{"compound": "FePd3B4", "space_group": "Pmm2, orthorhombic", "system": "spins 120° spiral", "method": "LDA", "remark": "doubtful", "energy relative to the FM-initialized state [meV per Fe atom]": -3.003}
{"compound": "Fe3CoNi2", "space_group": "C2/m, monoclinic", "method": "SevenNet-0 (machine-learned potential)", "lowest q = 0 optical phonon frequency ν_opt (minus sign if imaginary) [cm^-1]": 114.1}
{"compound": "Ba4Au2BiP", "space_group": "Pmmm, orthorhombic", "method": "r²SCAN", "volume [Å³/atom]": 33}
{"compound": "MgHg2ZnTe4", "space_group": "Pmm2, orthorhombic", "system": "-1% uniaxial strain along [001]", "method": "optB88-vdW", "strain energy per atom [meV atom⁻¹]": 0.223, "uniaxial normal stress (compression negative) [GPa]": -0.203}
{"compound": "Pt2CuGa", "space_group": "P4/mmm, tetragonal", "method": "r²SCAN", "volume [Å³/atom]": 14}
{"compound": "BaPd2Te4", "space_group": "P21/m", "method": "MACE-MPA-0 (machine-learned potential)", "VRH shear modulus G [GPa]": 8.02, "VRH Young's modulus [GPa]": 21.55, "ν (Hill average)": 0.344, "polycrystalline longitudinal elastic wave velocity vl [km/s]": 2.300, "polycrystalline transverse sound velocity [km/s]": 1.123, "θD from elastic constants [K]": 118.2}
{"compound": "Co3CuAl4", "space_group": "Pmmm, orthorhombic", "system": "on the lattice of Rh3CuAl4", "method": "vdW-DF-cx", "net magnetic moment μ [μB/atom]": 0.1}
{"compound": "BaPdBi2", "space_group": "Cmcm, orthorhombic", "system": "on the lattice of BaPdSb2", "method": "WC", "mean density of states in a window of roughly ±0.2 eV centred on EF [states/eV per atom]": 0.300}
{"compound": "Ta4Co7Ag", "space_group": "R-3m, rhombohedral", "method": "MACE-MPA-0 (machine-learned potential)", "elastic stiffness coefficient c44 [GPa]": 67.13, "ν (Hill average)": 0.343, "polycrystalline longitudinal elastic wave velocity vl [km/s]": 4.925, "polycrystalline transverse sound velocity [km/s]": 2.409, "θD from elastic constants [K]": 339.6}
{"compound": "Fe2Ga2O5", "space_group": "P-3m1, trigonal", "system": "spins ferromagnetic", "method": "LDA", "net magnetic moment μ [μB/atom]": 0.9}
{"compound": "Ag2TeCl6", "space_group": "R-3", "system": "-0.5% biaxial strain in the (11-20) plane", "method": "HSE06+D3(BJ)", "calculated bandgap [eV]": 3.5}
{"compound": "CaCuFeGe2", "space_group": "I-4m2, tetragonal", "system": "+2.4% biaxial strain in the (001) plane, other dimensions held", "method": "MN15-L", "remark": "not the ground state", "mean density of states in a window of roughly ±0.2 eV centred on EF [states/eV per atom]": 0.433, "spin polarization near EF [%]": -32.85, "maximum spin magnetic moment on a single atom [μB]": 3.139}
{"compound": "CoCuO4", "space_group": "I41md", "system": "at 12 GPa", "method": "HSE", "mean density of states in a window of roughly ±0.4 eV centred on EF [states/eV per atom]": 0.074, "spin polarization near EF [%]": 64.60, "maximum spin magnetic moment on a single atom [μB]": 0.897}
{"compound": "Ta2B (ditantalum boride)", "space_group": "I4/mcm, tetragonal", "system": "+4.5% biaxial strain in the (001) plane", "observed": "unstrained Ta2B (I4/mcm): volume 13.56 Å³/atom (diffraction)", "method": "r2SCAN-L", "volume [Å³/atom]": 15}
{"compound": "CO2 (carbon dioxide)", "space_group": "P42/mnm, tetragonal", "system": "started as P42/mnm", "method": "r2SCAN+rVV10", "remark": "doubtful", "a [Å]": 4.193}
{"compound": "CoPdNi3", "space_group": "Imm2, orthorhombic", "system": "+1.2% uniaxial strain along [001]", "method": "r²SCAN", "mean density of states in a window of roughly ±0.2 eV centred on EF [states/eV per atom]": 1.071, "spin polarization near EF [%]": -74.00, "maximum spin magnetic moment on a single atom [μB]": 2.026}
{"compound": "Ti2TaNbCo12", "space_group": "P4/mmm, tetragonal", "method": "r2SCAN+rVV10", "remark": "doubtful: it includes the strain energy of another functional's geometry", "formation enthalpy [eV per atom]": -0.1}
{"compound": "CeNiSi", "space_group": "P63/mmc, hexagonal", "method": "PET-OMat-S (machine-learned potential)", "lowest q = 0 optical phonon frequency ν_opt (minus sign if imaginary) [cm^-1]": 62.08}
{"compound": "C4H12I6O4Ta2", "space_group": "P-1", "method": "r2SCAN+D3(BJ)-ATM", "calculated direct band gap [eV]": 1.843}
{"compound": "V2Sn", "space_group": "I4/mmm, tetragonal", "method": "PET-OMat-S (machine-learned potential)", "formation enthalpy [eV per atom]": -0.1}
{"compound": "VCu5", "space_group": "Cmmm, orthorhombic", "system": "on the lattice of VIr5", "method": "r²SCAN", "calculated bandgap [eV]": 0.0}
{"compound": "ZnGeO3 (zinc metagermanate)", "space_group": "R-3c, rhombohedral", "method": "GGA-PBEsol", "hole effective mass mh* harmonically averaged over directions [mₑ]": 2.332}
{"compound": "Mn3CoIn4", "space_group": "P4/mmm", "method": "PBEsol+DMFT", "max. long-lived d moment (PM state) [μB]": 3.558, "largest instantaneous d-electron local moment [μB]": 3.692}
{"compound": "HfSiGe2", "space_group": "Amm2, orthorhombic", "method": "GGA-PBEsol", "mean density of states in a window of roughly ±0.2 eV centred on EF [states/eV per atom]": 0.460}